Calculated properties

Ca₂ZnGa₂Si (P-6m2) by r2SCAN → cell volume per atom 21.9 Å³/atom
LaPtSi (P-6m2) by r2SCAN → cell volume per atom 22.4 Å³/atom
CaRhBN (P4/nmm) by r2SCAN → cell volume per atom 13.0 Å³/atom
ThUB₂₄ (P4/mmm) by r2SCAN → cell volume per atom 8.2 Å³/atom
SrLaTcH₆ (P3m1) by r2SCAN → cell volume per atom 11.4 Å³/atom
Ra₂AuTl (Pmma) by r2SCAN → cell volume per atom 40.0 Å³/atom
Nb2SiI2 (P-3m1) by r²SCAN+rVV10 → cell volume per atom 25.5 Å³/atom
Ta₂OsPtSn₂ (I-42d) by r2SCAN → cell volume per atom 20.1 Å³/atom
ThIrSb (Pnma) by r2SCAN → cell volume per atom 22.9 Å³/atom
CoTeSeBr₂ (Pm) by r²SCAN+rVV10 → cell volume per atom 25.1 Å³/atom
KZnP (P-6m2) by r²SCAN+rVV10 → cell volume per atom 23.8 Å³/atom; vs experimental value: KZnP (P63/mmc): volume 24.48 Å³/atom (diffraction)
Ce2OsPt (Amm2) by r2SCAN → cell volume per atom 22.3 Å³/atom
ThPtAg (P-6m2) by r2SCAN → cell volume per atom 22.3 Å³/atom
CaCu₂SnP₂ (P-3m1) by r2SCAN → cell volume per atom 18.6 Å³/atom
AgZrS2 (P63/mmc) by r2SCAN → cell volume per atom 22.0 Å³/atom
Cd₁₂Si₂₃C₂₃ (P3m1) by PBEsol → cell volume per atom 12.5 Å³/atom